{"compound": "Ga2SiS", "space_group": "P-4m2", "method": "HSE06", "formation energy from the elements [eV per atom]": -0.3}
{"compound": "CdSb2O4", "space_group": "P4_2/mbc", "method": "r²SCAN", "formation energy from the elements [eV per atom]": -1.4}
{"compound": "ZrNiAl-type LaPtSn", "method": "r²SCAN", "formation energy from the elements [eV per atom]": -1.2}
{"compound": "BaCdP", "space_group": "C2/m", "method": "r²SCAN", "formation energy from the elements [eV per atom]": -0.9}
{"compound": "YCu2ScTe4", "space_group": "P3m1", "method": "r2SCAN+rVV10", "formation energy from the elements [eV per atom]": -1.0}
{"compound": "TiGe8As7Te20", "space_group": "P1", "method": "r2SCAN+rVV10", "formation energy from the elements [eV per atom]": -0.1}
{"compound": "V2ReC", "space_group": "Cmcm", "method": "r²SCAN", "formation energy from the elements [eV per atom]": -0.4}
{"compound": "Sr2DyRuO6", "space_group": "C2/m", "method": "r2SCAN+rVV10", "formation energy from the elements [eV per atom]": -2.8}
{"compound": "Na2ZrO3", "space_group": "C2/m", "measured": "Na2ZrO3 (C2/c): formation enthalpy -1686 kJ/mol (powder, 298.15 K, hydrofluoric-acid solution calorimetry)", "method": "r²SCAN", "formation energy from the elements [eV per atom]": -2.8}
{"compound": "Ra5Nb4O15", "space_group": "P-3m1", "method": "r2SCAN+rVV10", "formation energy from the elements [eV per atom]": -3.2}
{"compound": "YGa2", "space_group": "P6/mmm", "measured": "formation enthalpy -204 kJ/mol (give or take 0.024, by direct synthesis calorimetry)", "method": "PBEsol", "formation energy from the elements [eV per atom]": -0.7}
{"compound": "Ce2Ir12Si7", "space_group": "P-6", "method": "r²SCAN", "formation energy from the elements [eV per atom]": -0.9}